First-principles data

vacancy-ordered double perovskite SnRb2Cl6 (No. 225), at a pressure of 1 GPa
functional: PET-OMat-S (machine-learned potential)
volume: 29 Å³/atom
experiment: SnRb2Cl6 (Fm-3m) at ambient pressure: volume = 28.94 Å³/atom (diffraction)

In2NP (No. 115)
functional: PBEsol
volume: 20 Å³/atom

InAl2N3 (P3m1), +1.5% biaxial strain in the (0001) plane
functional: PBEsol
volume: 12 Å³/atom

VWC2 (No. 115)
functional: PBEsol
volume: 12 Å³/atom

MoW4 (No. 166)
functional: PET-OMAD-S (machine-learned potential)
volume: 16 Å³/atom

β-cristobalite SiO2 (No. 122), at a pressure of 8 GPa
functional: Tersoff (force field)
volume: 14 Å³/atom
experiment: SiO2 (P3121) at ambient pressure: volume = 12.56 Å³/atom (diffraction)

CSi3 (P-4m2)
functional: PET-OMat-S (machine-learned potential)
volume: 15 Å³/atom

Zn2SSe (No. 156), biaxial ε∥ = -0.5%, (0001) plane
functional: MACE-MPA-0 (machine-learned potential)
volume: 22 Å³/atom

OsO2 (No. 136), at a pressure of 5 GPa
functional: PBEsol
volume: 10 Å³/atom
experiment: OsO2 (P42/mnm) at ambient pressure: volume = 10.75 Å³/atom (diffraction)

AlBN2 (R3m), -2% biaxial strain in the (11-20) plane
functional: PET-OMAD-S (machine-learned potential)
volume: 8 Å³/atom

purple plague (AuAl2) (Fm-3m)
functional: r2SCAN
volume: 18 Å³/atom
experiment: volume = 18.00 Å³/atom (diffraction)

Ta (Im-3m), at 12 GPa
functional: PBEsol
volume: 17 Å³/atom
experiment: Ta (Im-3m) at ambient pressure: volume = 18.06 Å³/atom (diffraction)

alpha′-InAg3 (No. 221), biaxial ε∥ = -1.5%, (001) plane
functional: MACE-MPA-0 (machine-learned potential)
volume: 19 Å³/atom
experiment: unstrained InAg3 (Pm-3m): volume = 17.79 Å³/atom (diffraction)

rock-salt CsF (Fm-3m)
functional: LDA
volume: 25 Å³/atom
experiment: volume = 27.11 Å³/atom (diffraction)

AlRhCu6 (P-6m2)
functional: PBE
volume: 13 Å³/atom

AlB2N2P (No. 156)
functional: r²SCAN+SOC
volume: 10 Å³/atom

α-Pt2Si, uniaxially strained by +0.75% along [100]
functional: CHGNet 0.3.0 (machine-learned potential)
volume: 16 Å³/atom
experiment: unstrained Pt2Si (I4/mmm): volume = 15.49 Å³/atom (diffraction)

zinc-blende BAs, uniaxially strained by +4.5% along [111]
functional: MACE-MPA-0 (machine-learned potential)
volume: 14 Å³/atom
experiment: unstrained BAs (F-43m): volume = 13.63 Å³/atom (diffraction)

zinc-blende CdSe (F-43m)
functional: AM05+U
volume: 29 Å³/atom
experiment: CdSe (P63mc): volume = 28.05 Å³/atom (diffraction)

layered CoLiO2, at a pressure of 5 GPa
functional: PBE
volume: 8 Å³/atom
experiment: CoLiO2 (R-3m) at ambient pressure: volume = 8.06 Å³/atom (diffraction)

Heusler SnAg2Li
functional: PET-OMat-S (machine-learned potential)
volume: 19 Å³/atom
experiment: volume = 17.90 Å³/atom (293 K, diffraction)

CaCd2As2 (P-3m1)
functional: PBE
volume: 25 Å³/atom
experiment: volume = 23.99 Å³/atom (diffraction)

zinc-blende BeS
functional: r2SCAN
volume: 14 Å³/atom

K (Im-3m), -1.6% biaxial strain in the (110) plane
functional: PBEsol
volume: 70 Å³/atom
experiment: unstrained K (Im-3m): volume = 72.23 Å³/atom (78 K, diffraction)